RuAg2SrCl8 (P-1) by r²SCAN+rVV10 => largest spin moment within a sphere 1.15 μB
zeta-Zn13Mn by r2SCAN => largest spin moment within a sphere 4.06 μB
Ti3Fe5P4 (Pm) by r2SCAN => largest spin moment within a sphere 2.75 μB
CaZn2(O2)(PO4)2 (C2/c) by r2SCAN => largest spin moment within a sphere 0.56 μB, mean spin splitting in the top 1 eV of filled states 0.005 eV, mean spin splitting in the bottom 1 eV of empty states 0.00 eV, best other order less best altermagnet 0.0 meV per magnetic atom
FeSc3Ge3 (C2/m) by r2SCAN => largest spin moment within a sphere 2.27 μB
NiTiTeO6 (P-31c) by r²SCAN+U => largest spin moment within a sphere 1.76 μB, mean spin splitting in the top 1 eV of filled states 0.018 eV, mean spin splitting in the bottom 1 eV of empty states 0.009 eV, best other order less best altermagnet 0.9 meV per magnetic atom
FeMoO4 (C2) by r²SCAN+U => largest spin moment within a sphere 3.41 μB, best other order less best altermagnet -17 meV per magnetic atom
CuNiFe (P4/nmm) by r2SCAN => largest spin moment within a sphere 2.91 μB
Bi2Sc6As (P-62m) by r2SCAN => largest spin moment within a sphere 0.33 μB
Ru2FeSc3 (P4/mmm) by r2SCAN => largest spin moment within a sphere 2.78 μB
NiZnOS (P6_3mc) by r2SCAN => largest spin moment within a sphere 1.55 μB, best other order less best altermagnet -21 meV per magnetic atom
USb2 (P4/nmm) by r²SCAN+rVV10 => largest spin moment within a sphere 2.26 μB [experimental value: ordered moment = 1.9 μB (single crystal, for U, elastic neutron scattering)]
Fe2Ba2OS2F2 (I4/mmm) by r2SCAN => largest spin moment within a sphere 3.26 μB, best other order less best altermagnet -49 meV per magnetic atom
Mo2MgO5 (Cmcm) by r²SCAN+U => largest spin moment within a sphere 1.01 μB, best other order less best altermagnet -31 meV per magnetic atom
InPd4Ti5 (Pmmm) by r2SCAN => largest spin moment within a sphere 0.72 μB
NpAgSr2O6 (C2/m) by r2SCAN => largest spin moment within a sphere 1.07 μB
InIrO4 (I41md) by r2SCAN => largest spin moment within a sphere 0.60 μB, mean spin splitting in the top 1 eV of filled states 0.073 eV, mean spin splitting in the bottom 1 eV of empty states 0.060 eV, largest spin polarisation of a current 35 %, best other order less best altermagnet 28 meV per magnetic atom
Sc4FeCu3 (P4/mmm) by r2SCAN => largest spin moment within a sphere 2.34 μB
BiMnPtO6 (P42nm) by r2SCAN => largest spin moment within a sphere 2.96 μB, best other order less best altermagnet -1.2 meV per magnetic atom
AlCoSc3 (C2/m) by r2SCAN => largest spin moment within a sphere 0.47 μB
CoRu3Al4 (I4/mmm) by r2SCAN => largest spin moment within a sphere 0.73 μB
YMnGa4 (Pmma) by r2SCAN => largest spin moment within a sphere 2.66 μB
Al11FeY (C2/m) by r2SCAN => largest spin moment within a sphere 1.71 μB
InCoLa5 (P4/mmm) by r2SCAN => largest spin moment within a sphere 1.27 μB
Na5NiO5C (Pmm2) by r²SCAN+U => largest spin moment within a sphere 0.90 μB
AlMn8Nb2Ta (P3m1) by r2SCAN => largest spin moment within a sphere 2.80 μB
ZnCo2Zr2 (Immm) by r2SCAN => largest spin moment within a sphere 0.93 μB
Bi2AgTi6 (P-62m) by r2SCAN => largest spin moment within a sphere 0.49 μB
Fe2AgCsI8 (P-3) by r²SCAN+U+rVV10 => largest spin moment within a sphere 3.80 μB
SrFeN3 (Cmcm) by r2SCAN => largest spin moment within a sphere 2.39 μB
MnIO2 (R-3m) by r²SCAN+U => largest spin moment within a sphere 4.13 μB
Fe3Co5Li8O16 (P2/m) by r²SCAN+U => largest spin moment within a sphere 3.99 μB